DFT results

With PBE, we obtain for rock-salt HfN in Fm-3m (-1.2% biaxial strain in the (110) plane) a volume of 11.5 Å³ per atom. Experimentally, unstrained HfN (Fm-3m) has a volume of 11.53 Å³/atom (diffraction).
Calculations on Ge5Si in I-4m2 with PBEsol yield a Voigt–Reuss–Hill shear modulus of 51.94 GPa, an isotropic Young's modulus in the Voigt–Reuss–Hill (VRH) scheme of 125.7 GPa, a C11 of 149.9 GPa, a C12 of 21.11 GPa and a C13 of 46.57 GPa.
Calculations on Cu2AgPt in #119 with MACE-MPA-0 (machine-learned potential) (remark: without LO-TO splitting) yield an ω_max(Γ) of 192 cm-1.
Calculations on ordered Si0.75Ge0.25O2 in #71 with rigid-ion Morse (force field) yield a GeO2–SiO2 mixing energy (P42/mnm endmembers as reference) of 13.33 meV per atom.